Calculated properties

Task: estimate the r2SCAN+rVV10 result for cubic Al6FeGe4S12 in I-43m.
Answer: net spin moment 0.0 μB per atom

Task: estimate the r2SCAN+U result for monoclinic V4CoMg3P16O48 in P2.
Answer: computed band gap Eg 1.3 eV

Q: What does HSE06 give for orthorhombic YSmRbCsS4 in Pmma (remark: 4f levels left out)?
A: The computed minimum direct energy gap is 3.20 eV and the computed E_gap with SO coupling is 3.12 eV.

Q: What does r2SCAN+rVV10 give for wurtzite ZnTe in P63mc?
A: The Wulff shape flatness is 1 and the surface energy weighted by Wulff facet area fractions is 0.47 J m-2.
In the lab, ZnTe (F-43m) shows a surface energy of 0.56 J/m² ((110) face, fracture energy, fracture experiments).

Task: estimate the r2SCAN result for orthorhombic RhY8Se7 in Cmmm.
Answer: formation energy from the elements -1.9 eV/atom

Q: What does HSE06 give for orthorhombic TiSi2O6 in Ibam?
A: The computed minimum direct energy gap is 5.98 eV, the theoretical density is 2.51 g cm⁻³ and the signed distance to the hull of all other phases (positive above) is 35 meV per atom.

Q: What does r2SCAN give for orthorhombic RhNiY2As2 in Pmc2_1?
A: The net spin moment is 0.0 μB per atom.

Task: estimate the r2SCAN result for tetragonal Al2AuAgCu2Ni in P4/nmm.
Answer: formation energy from the elements -0.3 eV/atom

Q: What does the study of doping limits (r2SCAN+rVV10, against HSE06's band edges) give for cubic Sr8ON4 in F-43m?
A: The CBM energy minus n-type Fermi-level pinning energy is 0.79 eV and the p-type pinning energy relative to the VBM is 0.66 eV.

Q: What does HSE06 give for TaO2Cl in Cmcm?
A: The computed minimum direct energy gap is 4.02 eV, the computed E_gap with SO coupling is 3.76 eV, the theoretical density is 5.23 g cm⁻³ and the signed distance to the hull of all other phases (positive above) is 19 meV per atom.

Task: estimate the r2SCAN+rVV10 result for the (31-3) facet of monoclinic Sr7Ge2Te3 in C2/m.
Answer: surface formation energy 0.6 J m-2

Task: estimate the r2SCAN result for the (210) facet of orthorhombic BeSiAs2 in Pna2_1.
Answer: surface formation energy 0.9 J m-2

Q: What does r2SCAN give for the (001) facet of tetragonal Ni2SmSi2 in I4/mmm (nonmagnetic calculation)?
A: The surface formation energy is 1.8 J m-2.

Q: What does r2SCAN give for La2LuGa4AlO12 in I41/acd?
A: The shallow-donor binding energy in the hydrogenic effective-mass approximation is 35.5 meV, the aB* of a hydrogen-like donor is 14.8 Å and the ε_static (point-charge screening) is 13.6.

Task: estimate the r2SCAN result for ScTiNiSi2 in C2/m.
Answer: bulk elastic modulus 146 GPa

Task: estimate the r2SCAN+rVV10 result for tetragonal In2TlKSe4 in P4/mcc.
Answer: formation energy from the elements -0.9 eV/atom

Task: estimate the a hybrid's calculation of manganese's light (HSE06 ΔSCF on r2SCAN+U's structure, scaled to measurement) result for monoclinic Cd2Mg3Ag2I12 in P2/m (ion: Mn2+).
Answer: emission energy Eem of Mn²⁺ 1.86 eV

Task: estimate the HSE06 result for monoclinic Ba2As7Br in P2_1/m.
Answer: computed band gap Eg 1.4 eV

Q: What does a hydrogen-like model (on r2SCAN+rVV10's band mass) give for a substitutional lead impurity at the bismuth site in rhombohedral Bi4Sb3Br21 in R3 (remark: a hydrogen-like estimate)?
A: The dopant acceptor ionization energy EA − EV is 0.00 eV and the depth of the defect's deepest level from the nearer band edge is 0.00 eV.

Q: What does r2SCAN+rVV10 give for rhombohedral In31MnAs31S in R3m?
A: The net spin moment is 0.0 μB per atom.

Q: What does r2SCAN+rVV10 give for monoclinic Na3SiTe3 in P2_1/c?
A: The net spin moment is 0.0 μB per atom.

Task: estimate the r2SCAN result for the (111) facet of tetragonal ZnRuNi6 in P4/mmm.
Answer: surface formation energy 2.3 J m-2

Q: What does r2SCAN give for Sr9Lu2Bi2Se9 in C2/m?
A: The modulus of rigidity is 31 GPa and the Young modulus is 76 GPa.

Q: What does r2SCAN give for the (100) facet of orthorhombic Cd2TeO5 in Cmcm?
A: The surface formation energy is 0.8 J m-2.

Task: estimate the r2SCAN+rVV10 result for Ba4Pt2HfTiO12 in P-3m1.
Answer: theoretical density 8.22 g cm⁻³, signed distance to the hull of all other phases (positive above) -7 meV per atom and atomization energy per atom 6.04 eV/atom

Task: estimate the r2SCAN+rVV10 result for tetragonal FeSe in I-4m2.
Answer: modulus of rigidity 17 GPa and Young modulus 46 GPa

Q: What does RPBE give for the (11-20) surface of Mn2Fe7Si3 in P-3m1?
A: The DFT-RPBE adsorption energy E_ads of N is -1.08 eV.

Task: estimate the HSE06 result for monoclinic GaAc2N3 in P2_1/c.
Answer: computed band gap Eg 2.5 eV

Q: What does r2SCAN give for the (001) facet of tetragonal SnBa8O6 in I4/mmm (remark: on the Ba2O side of (001), C next to Ba, H to Ba and O)?
A: The DFT-r2SCAN reaction barrier for CH4 dissociation starting from the free molecule and clean surface is 0.58 eV, the kinetic barrier to dissociation of surface-bound CH4 with the r2SCAN meta-GGA is 0.67 eV and the DFT-r2SCAN transition-state energy for bond cleavage in CH4 is 0.58 eV.

Q: What does r2SCAN give for the (3-2-12) facet of rhombohedral Pd3Cs6C4 in R-3?
A: The surface formation energy is 0.3 J m-2.

Task: estimate the r2SCAN result for the (11-22) surface of Zr5Al3C in P63/mcm.
Answer: work function φ 3.6 eV

Task: estimate the r2SCAN result for CdP2 in Pna21.
Answer: volume 23 Å³ per atom
Experiment gives it a volume of 23.07 Å³/atom (diffraction).